Computed values

Al2CuNiRu2 [P4mm], at 20 GPa by WC -> density of states within about 0.4 eV of the Fermi level 0.789 states/eV per atom
C10H4F2O2S [Pnma], at 6 GPa by HSE06+D3 -> lattice constant a 19.21 Å, lattice constant b 10.89 Å, lattice constant c 3.310 Å, density 2.171 g/cm³, mean distance to the nearest neighbour 1.253 Å, shortest distance from F to its first shell of neighbours 1.346 Å [experiment: C10H4F2O2S (Pnma): a = 19.837, b = 11.59, c = 3.708 Å (120 K, diffraction, on the paper's own axes)]
LuWO4 [Cmmm] by DFT (LDA) (remark: doubtful: it includes the strain energy of another functional's geometry) -> formation energy -2.94 eV/atom
ZnMg2BN3 [I4/mmm] by PET-OMAD-S (machine-learned potential) -> formation energy -0.65 eV/atom